crystal; symmetry; method; calculated band gap E_g [eV]; lab value
C₄H₈CuF₂N₂O₂; P2₁/c; DFT-HSE06; 3.86; -
Al₂Zn₃Se₆; R3; DFT-HSE06; 2.84; -
K2ZnSe2; Ibam; DFT-HSE06; 3.30; band gap 3.4 eV (powder, diffuse reflectance)
BiYO₂I₂; P4mm; DFT-HSE06; 2.65; -
Cs₂AsBrCl₆; Fm3̄m; DFT-HSE06; 0.57; -
GaNi₂ScCa; Imm2; DFT-r2SCAN; 0.00; -
CsB₂F₈; C2/m; DFT-HSE06; 2.66; -
PdRh₂Mg₈; C2/m; DFT-r2SCAN; 0.00; -